Calculated properties

According to DFT-PBE, monoclinic tin sesquioxide in C2/m has a computed band-gap energy of 2.42 eV.

At the DFT-r2SCAN level, orthorhombic NaP2S6V in Fdd2 shows a theoretical density of 2.28 g/cm^3, a formation energy ΔEcp relative to the most competing phases of -19 meV atom⁻¹ and an E_coh of 3.79 eV/atom.

At the DFT-r2SCAN level, trigonal Ge2LiLuO6 in P-31c shows a r2SCAN-calculated ε_inf of 3.75.

According to r2SCAN+U fit to orders, Monte Carlo, rhombohedral Fe2NiO6Ti in R3 (transition: Curie) has a Curie temperature from energy mapping of 193 K.

According to DFT-HSE06, orthorhombic AlP5Si2 in Pmmn has a computed band-gap energy of 0.63 eV.

According to DFT-r2SCAN, cubic O6SrTiW in F-43m has a formation energy of -2.93 eV/atom.

According to DFT-r2SCAN, orthorhombic CuRbSb2Te4 in Cmcm has a magnetic moment of 0.00 μB per atom.

At the r2SCANh level, CrO2 in C2/m shows a largest site-resolved magnetic moment of 1.94 μB, a magnetization of 0.81 T and a magnetic energy difference ΔE = E_other − EFM (lowest-energy other order) of 14 meV per magnetic atom. Experimentally, CrO2 (rutile, P42/mnm) has a saturation magnetisation of 0.647 T (293 K).

At the DFT-r2SCAN level, Ag2TiIn in I4/mmm shows a formation energy of -0.03 eV/atom.

According to DFT-HSE06, tetragonal MoO6Sr2Zn has a computed band-gap energy of 3.65 eV. In the lab, it shows a band gap of 2.7 eV (powder, diffuse reflectance).

According to DFT-PBE, B2 SmTl has a cell volume per atom of 28.8 A^3/atom. As measured, it has a volume of 28.09 Å³/atom (diffraction).

According to DFT-r2SCAN, cubic FeV3 in Pm-3n has a bulk modulus of 188 GPa.

At the DFT-r2SCAN level, hexagonal F4KTl in P-6 shows a theoretical density of 6.49 g/cm^3, a formation energy ΔEcp relative to the most competing phases of 47 meV atom⁻¹ and an E_coh of 3.44 eV/atom. As measured, F4KTl (P31) has a density of 5.65 g/cm³ (measured density).

At the r2SCAN+rVV10 level, Cs4SnSeCl4 in C2/m shows a theoretical density of 3.75 g/cm^3 and an E_coh of 3.33 eV/atom.

At the DFT-r2SCAN level, Li2HfWO6 in R3 shows a cell volume per atom of 10.6 A^3/atom.

According to r2SCAN+U, MnRuCl6 in R-3 has a theoretical density of 3.45 g/cm^3 and a formation energy ΔEcp relative to the most competing phases of 61 meV atom⁻¹.